Benchmark for CaSnN2 (R-3m)

Band gap: experiment: 2.3 eV (UV-vis diffuse reflectance) | calculated: WC 1.59 eV; an optimally tuned hybrid with spin-orbit coupling 2.75 eV; DFT-LDA 1.59 eV; DFT (PBE) 1.45 eV; r2SCAN+rVV10 2.20 eV; HSE06 hybrid DFT 2.77 eV; vdW-DF3-opt2 1.54 eV; DD-r2SCANH 3.02 eV; DFT (PBEsol) 1.65 eV; MS0 2.01 eV; QSGW with the vertex 3.16 eV; r2SCAN meta-GGA 2.16 eV; vdW-DF 1.04 eV; evGW0 2.91 eV